According to mBJ, MgRbSb (P4/nmm) has a calculated E$_{gap}$ of 1.72 eV.
At the r²SCAN level, ordered Cd$_{0.5}$Hg$_{0.5}$Se (Cm) shows a calculated E$_{gap}$ of 0.18 eV.
According to optB88-vdW, In3Al2AsSb4 (R3m) (at 4.5 GPa) has a calculated E$_{gap}$ of 0.00 eV.
According to r2SCAN+SOC, Ru$_3$MoSi$_4$ (R3) has a calculated E$_{gap}$ of 0.00 eV.
At the TASK level, Ga$_3$InZn$_2$O$_8$ (R$\bar{3}$m) shows a calculated E$_{gap}$ of 3.75 eV.
According to DFT-LDA, Cd$_3$PbS$_4$ (Cm) (+3% isotropic strain within the (100) plane) has a calculated E$_{gap}$ of 0.65 eV.
According to DD-RSH-CAM, AuCs$_4$HCl$_2$ (P2/m) (uniaxial strain ε = +1% along [010]) has a calculated E$_{gap}$ of 4.92 eV.
According to r²SCAN, AlZnLa (Imm2) (ε$_{biax}$ = +2% in the (001) plane, all other strains zero) has a calculated E$_{gap}$ of 0.00 eV.
At the GGA-PBEsol level, LaScCu2O2Te2 (P4mm) (on the lattice of YScCu2O2Te2) shows a calculated E$_{gap}$ of 0.48 eV.
According to r2SCAN+D3(BJ), Na2PdS2 (Immm) has a calculated E$_{gap}$ of 0.74 eV.
According to DD-r2SCANH, SnC (P42/mnm) has a calculated E$_{gap}$ of 1.96 eV.
At the optPBE-vdW level, TaNb$_3$AsBi$_3$ (Pmm2) (uniaxial strain ε = +2.4% along [010]) shows a calculated E$_{gap}$ of 0.00 eV.
According to HSE, LiNaCsSb (R3m) has a calculated E$_{gap}$ of 0.70 eV.
At the WC level, Ga$_2$InYN$_4$ (I$\bar{4}$) (-1.2% isotropic strain within the (001) plane) shows a calculated E$_{gap}$ of 1.36 eV.
According to HSE03+SOC, TiW$_2$Ta$_2$ (C2/m) has a calculated E$_{gap}$ of 0.00 eV.
At the DD-PBE0 level, TiHfGe$_2$C$_4$ (P3m1) shows a calculated E$_{gap}$ of 1.72 eV.
At the HSE level, alpha-Cr$_2$Zr shows a calculated E$_{gap}$ of 0.00 eV.
At the r2SCAN+rVV10 level, Ge5Sn3C6 (Cm) shows a calculated E$_{gap}$ of 0.00 eV.
According to HSE, TiPdAuIn (F-43m) (on the lattice of TiPdCuIn) has a calculated E$_{gap}$ of 0.00 eV.
According to BLYP+U, V$_2$HfSrO$_8$ (C2/m) (uniaxial strain ε = -0.75% along [001]) has a calculated E$_{gap}$ of 3.35 eV.
At the GGA-PBEsol level, Ba3Pb3Sr2Ta4O18 (P-6) shows a calculated E$_{gap}$ of 2.39 eV.
At the HSE level, zinc selenide (Cm) shows a calculated E$_{gap}$ of 2.36 eV. In experiments on ZnSe (cubic, F-43m), the band gap is 2.67 eV (300 K).
According to HSE, chalcopyrite MgSiAs2 (I-42d) (-1% biaxial strain in the (110) plane) has a calculated E$_{gap}$ of 1.77 eV. In experiments on unstrained MgSiAs2 (I-42d), the band gap is 1.83 eV.
According to HISS, Pt$_2$Te$_2$Cl$_3$F (P1) has a calculated E$_{gap}$ of 1.72 eV.